Simulation summary

| Crystal | Symmetry | System | Functional | Remark | Result | experiment |
|---|---|---|---|---|---|---|
| Pd$_3$Cu$_3$Au$_2$ | Cmmm, orthorhombic | under biaxial strain of +2% in the (001) plane | HSE06 | - | theoretical energy band gap 0.00 eV | - |
| FeBi$_2$F$_8$ | C2/m, monoclinic | under biaxial strain of +1% in the (001) plane | HSE06 | - | theoretical energy band gap 3.20 eV | - |
| PdCuSn$_6$ | P-1, triclinic | - | PBEsol | - | DOS near E$_F$ (about ±0.2 eV) 0.413 states/eV per atom | - |
| Pb$_3$CaO$_4$ | Cmmm, orthorhombic | - | LDA | - | theoretical energy band gap 0.00 eV | - |
| C$_2$I$_4$O$_2$Pt$_2$ | C2/c, monoclinic | - | r2SCANh | - | theoretical energy band gap 2.44 eV | - |
| PtMn | P4/mmm | +0.75% uniaxial strain along [100] | PBEsol | doubtful: the run may have ended in a false, metastable or unconverged electronic or spin state | lattice parameter c 3.680 angstrom | unstrained PtMn (P4/mmm): c = 3.67 Å (powder) |
| Au$_2$ClF$_3$ | C2, monoclinic | - | rVV10 | - | lowest optical phonon frequency at Γ (imaginary shown as negative) 28.76 1/cm | - |
| Ag$_{12}$CuAu | Cmmm, orthorhombic | uniaxially strained by +1% along [100] | TASK | - | DOS near E$_F$ (about ±0.4 eV) 0.234 states/eV per atom | - |
| SbPSe | P4/nmm, tetragonal | - | HSE06 | doubtful: it relaxed to a cell whose proportions differ from the given one's by over 8% | DOS near E$_F$ (about ±0.2 eV) 0.397 states/eV per atom | - |
| Fe3PtPd2Ni2 | Amm2 | -0.5% biaxial strain in the (010) plane | EAM (force field) | - | volume per atom 12.6 Å3/atom | - |
| MoZrNbN$_2$ | R3m, rhombohedral | - | r²SCAN | - | volume per atom 12.6 Å3/atom | - |
| CH7Ga3O | P-1 | -3.6% biaxial strain in the (010) plane | rVV10 | - | lattice constant a 6.234 angstrom; b-axis length 7.310 angstrom; lattice parameter c 8.276 angstrom; D$_{calc}$ 2.346 g cm⁻³; mean nearest-neighbour distance 1.504 angstrom; d$_{min}$(Ga–first shell) 1.550 angstrom | - |
| SrNiTeO6 | P312 | - | GW (G0W0 from PBE) | - | theoretical minimum direct energy gap 2.655 eV | - |
| Ce$_2$O$_2$Cl$_5$ | Cmmm, orthorhombic | under biaxial strain of -1.5% in the (010) plane | SevenNet-l3i5 (machine-learned potential) | - | E$_{strained}$ − E$_{unstrained}$ 4.330 meV atom⁻¹; average in-plane stress (tensile positive) -1.565 GPa | - |
| YAlCO | P6$_3$mc, hexagonal | - | SevenNet-l3i5 (machine-learned potential) | - | lowest optical phonon frequency at Γ (imaginary shown as negative) 96.54 1/cm | - |
| Cu4Zr2Te5S | Cm | - | r²SCAN | - | volume per atom 24.5 Å3/atom | - |